With HSE06@PBE, we obtain for GaN (+3% (0001) biaxial strain, out-of-plane dimension fixed) a theoretical direct band gap of 2.404 eV. Experiment gives unstrained GaN (2H, P63mc) a band gap of 3.39 eV (300 K).
With LDA, we obtain for ZrTiSe4 [I-4m2] (+4.5% biaxial strain in the (001) plane, other dimensions held) a mean nearest-neighbor separation of 2.548 Å, a d_min(Zr–first shell) of 2.609 Å and a longest Zr bond length in the first coordination shell of 2.689 Å.
Calculations on SiO2 [P6322] ((0001) plane strained biaxially by +2.4%) with SevenNet-0+D3(BJ) (machine-learned potential) (remark: without LO-TO splitting) yield a highest optical phonon frequency at Γ of 1229 cm-1. In the lab, unstrained SiO2 (rutile (stishovite), P42/mnm) shows a highest zone-centre phonon of 967 cm⁻¹ (Raman scattering).
With PBE, we obtain for TiHfCN [R3m] a unit cell dimension a of 3.154 Å, a unit-cell parameter c of 15.40 Å, a density of 9.477 g cm⁻³, a mean nearest-neighbor separation of 2.208 Å, a d_min(Ti–first shell) of 2.178 Å and a longest Ti bond length in the first coordination shell of 2.218 Å.